Simulation summary

compound	space group	case	method	remark	result	observed
W3S8O	Cmmm	-	GFN1-xTB (tight binding)	-	volume 26.7 Å^3/atom	-
V-Fe-W compound V4Fe3W	Im-3m	-	PET-OMat-S (machine-learned potential)	-	S-wave velocity of the polycrystalline material 3.182 km/s; Debye temperature Θ_D from the average sound velocity 453.8 K	-
LiYSe2	R3m	-	SG4	-	formation energy -1.63 eV/atom	-
MgZn3SSe3	Pmm2	-	PBEsol	-	ε(0) 9.3	-
francium silver gallium fluoride (Fr2AgGaF6)	Fm-3m	-	r2SCAN	-	a-axis lattice constant 8.902 Å; density 6.946 g/cm3; average distance from each atom to its closest neighbor 2.227 Å; mean bond length at the Fr site for 12-fold coordination 3.162 Å	-
Ag2VPO6	C2/m	-1% biaxial strain in the (010) plane	PBEsol	-	wavenumber of the lowest-lying optical phonon at the Brillouin zone centre (negative if imaginary) 14.10 cm⁻¹; direction-averaged optical dielectric constant 5.456; polarization-averaged long-wavelength refractive index 2.336	-
MoPt2-type VPt2	Immm	-1% biaxial strain in the (001) plane	r2SCAN	-	longest Pt–neighbour distance in the first coordination sphere 2.879 Å; out-of-plane strain normal to (001) 0.956 %	-
aluminum antimonide (AlSb)	P42/mnm	-	HISS	without LO-TO splitting	maximum zone-center phonon frequency (no LO-TO splitting) 344 cm⁻¹	AlSb (F-43m): highest zone-centre phonon 319 cm⁻¹ (infrared reststrahlen reflectivity)
CuGePS	R3m	-	HSEsol	without LO-TO splitting	maximum zone-center phonon frequency (no LO-TO splitting) 434 cm⁻¹	-
ZrTiSe3Te	P3m1	-	PBEsol+DMFT	-	highest long-lived on-site d-electron moment in the paramagnetic (PM) phase 0.071 μ_B; largest equal-time local magnetic moment of any d shell 1.498 μ_B; quasi-particle mass in units of the bare band mass 1.097	-
Y2ZrScP2	Immm	-0.8% biaxial strain in the (001) plane	PBEsol	-	wavenumber of the lowest-lying optical phonon at the Brillouin zone centre (negative if imaginary) 123.9 cm⁻¹	-
Mg2Zn2STe3	Pmm2	+2% uniaxial strain along [100]	r2SCAN	-	longest S–neighbour distance in the first coordination sphere 2.497 Å; average lateral strain -0.576 %	-
CaZrSiGeO7	P1	-	r2SCAN	doubtful	hole eff. mass (directional harmonic avg.) 3.171 mₑ	-
V4C3	Cmmm	-	r2SCAN	-	λ_e-ph 0.494; mean free path of electrons at 300 K 3.967 nm	-
Mg-Ti-Cu-Ga compound MgTiCu2Ga2	P-3m1	lattice fixed to that of MgScCu2Ga2	HSE06	-	density of states within about 0.2 eV of the Fermi energy 0.256 states/eV per atom	-
gadolinium copper oxide (GdCuO2)	P63/mmc	-	PBEsol+D3	-	net spin moment 1.75 μB per atom	-
ScIn3GaN5	R3m	-	HSE06	-	a-axis lattice constant 3.443 Å; cell parameter along the c axis 42.14 Å; density 6.094 g/cm3; average distance from each atom to its closest neighbor 2.072 Å	-
HfMo3C2N2	P3m1	-	r2SCAN-L	-	density of states within about 0.2 eV of the Fermi energy 0.369 states/eV per atom	-
V-Ni compound V2Ni	Fmmm	-	HSE06	-	theoretical band-gap energy 0.00 eV	-
cadmium beryllium zinc selenide (CdBe2Zn2Se5)	R3m	-	HSE06	-	formation energy -0.80 eV/atom	-
PbSi2Ge3	P3m1	-	LAK	-	density of states within about 0.4 eV of the Fermi energy 0.173 states/eV per atom	-
Li-Sc-Ni-Pb compound LiScNiPb	F-43m	-	r2SCAN	-	formation energy -0.46 eV/atom	-
VTiSiC3	P3m1	-	PBEsol+DMFT	-	highest long-lived on-site d-electron moment in the paramagnetic (PM) phase 0.126 μ_B; largest equal-time local magnetic moment of any d shell 1.658 μ_B; quasi-particle mass in units of the bare band mass 1.108	-
Hg3Cd5S5Se3	P3m1	-	r2SCAN	-	density 6.025 g/cm3; average distance from each atom to its closest neighbor 2.574 Å; a-axis lattice constant 4.237 Å; cell parameter along the c axis 27.68 Å; average Cd-site bond length (4 nearest neighbors) 2.583 Å	-
potassium thallium zinc fluoride (KTlZn2F6)	Fm-3m	-	AM05	doubtful: it includes the strain energy of another functional's geometry	formation energy -2.26 eV/atom	-
Li-Mg-La-Pd compound LiMgLaPd2	F222	-	HSE06	-	volume 20.6 Å^3/atom	-
magnesium mercury zinc selenide (MgHgZn2Se4)	P-4m2	-4.5% biaxial (001) strain at constant perpendicular cell length	PBEsol+D3(BJ)	-	strain energy 44.01 meV per atom; half-trace of the in-plane stress tensor (compression negative) -7.136 GPa	-
CdTiSO6	P312	-	PET-OMAD-S+D3(BJ) (machine-learned potential)	-	C44 40.95 GPa; VRH Poisson's ratio 0.328; longitudinal acoustic velocity (polycrystalline average) 6.661 km/s; S-wave velocity of the polycrystalline material 3.368 km/s; Debye temperature Θ_D from the average sound velocity 512.4 K	-
MgZrRhIn	F-43m	-	rSCAN	-	density of states within about 0.2 eV of the Fermi energy 0.507 states/eV per atom; average v_F 3.816 10⁵ m/s	-
Pb3Zn3SeTe5	P3m1	pressurized to 1.5 GPa	MACE-MPA-0 (machine-learned potential)	without LO-TO splitting	maximum zone-center phonon frequency (no LO-TO splitting) 191 cm⁻¹	-
cadmium magnesium zinc telluride (CdMgZnTe3)	Cm	-	PBEsol	-	maximum zone-centre phonon frequency ω_max of the modelled cell 256.0 cm⁻¹; enthalpy of mixing ΔH_mix from the Imm2 end members CdZn2Te3 and CdMg2Te3 6.670 meV per atom	-
sodium cadmium nitride (Na4CdN2)	R-3m	-	PBEsol	doubtful: the gap is so narrow that the bands may be inverted	conduction-band effective mass 0.18 mₑ	-